delafossite CuGaO2 (R-3m): theory against experiment

Highest zone-center phonon (calculated without LO-TO splitting): calculated: r2SCAN 726 cm⁻¹; PET-OMAD-S (machine-learned potential) 695.6 cm⁻¹; PBE 676 cm⁻¹; B3LYP 709 cm⁻¹; HSEsol 750 cm⁻¹; rVV10 673 cm⁻¹; PBE+D3 696 cm⁻¹; PBE0 732 cm⁻¹; HSE06 729 cm⁻¹; PET-OMAD, harmonic, on a structure that the potential relaxed and DFT didn't 696 cm⁻¹; optB88-vdW 686 cm⁻¹; r2SCAN+D3(BJ)-ATM 732.4 cm⁻¹; PBEsol 705.2 cm⁻¹; LDA 732.3 cm⁻¹ | experiment: 729 cm⁻¹ (rhombohedral delafossite, Raman spectroscopy)
Lattice constant c: calculated: SCAN 17.12 Å; PBEsol 17.14 Å; revPBE 17.43 Å; PBE0 17.13 Å; vdW-DF-cx 17.22 Å; LDA 16.92 Å; PBE 17.31 Å; rev-vdW-DF2 17.27 Å; MS2 17.16 Å; HSE06 17.14 Å; HSE06+D3 17.07 Å; BEEF-vdW 17.42 Å; r2SCAN 17.15 Å; optB86b-vdW 17.26 Å | experiment: 17.09 Å (rhombohedral); 17.1 Å (delafossite); 17.171 Å (delafossite); 17.112 Å (diffraction)
Density: calculated: HSE06 6.25 g/cm³; r2SCANh 6.34 g/cm³; r2SCAN+D4 6.36 g/cm³; r2SCAN+U 6.28 g/cm³; HSEsol 6.43 g/cm³; HSE06+D3 6.41 g/cm³; PBE 6.03 g/cm³; r2SCAN+U+rVV10 6.34 g/cm³; r2SCAN 6.3 g/cm³; r2SCAN+rVV10 6.36 g/cm³; PBEsol 6.271 g/cm³ | experiment: 6.034 g/cm³ (X-ray)
Lattice constant a: calculated: PBE+D3 2.986 Å; LDA 2.936 Å; B3LYP 3.017 Å; PBE0 2.98 Å; HSE06 2.98 Å; optB88-vdW 3.007 Å; r2SCANh 2.96 Å; vdW-DF2 3.092 Å; MS2 2.971 Å; PBEsol 2.974 Å; r2SCAN 2.966 Å; vdW-DF3-opt2 2.993 Å; r2SCAN+rVV10 2.954 Å; PBE 3.017 Å | experiment: 2.977 Å (delafossite)
Volume: calculated: PBEsol 10.94 Å³/atom; HSE12s 10.83 Å³/atom; PET-OMat-S (machine-learned potential) 11.38 Å³/atom; r2SCAN+D3 10.77 Å³/atom; HSE06 10.98 Å³/atom; CHGNet 0.3.0 (machine-learned potential) 11.38 Å³/atom; r2SCAN 10.89 Å³/atom; PBE0 10.98 Å³/atom; PET-MAD-S 1.6 (machine-learned potential) 10.9 Å³/atom; r2SCAN+rVV10 10.79 Å³/atom; revPBE 11.63 Å³/atom; WC 11.02 Å³/atom; LDA 10.66 Å³/atom; BEEF-vdW 11.57 Å³/atom | experiment: 11.32 Å³/atom (diffraction)
Bulk modulus: calculated: PET-OMAD-S (machine-learned potential) 162.3 GPa; r2SCAN+U 172 GPa; r2SCAN+U+rVV10 176 GPa; BLYP 132.4 GPa; LDA 195.2 GPa; r2SCAN+rVV10 179 GPa; AM05 162.2 GPa; PBEsol 166.9 GPa; PET-MAD-S 1.6 (machine-learned potential) 168.4 GPa; r2SCAN+D4 179 GPa; HSE06 170 GPa; r2SCAN 175 GPa | experiment: 202 GPa (delafossite, powder)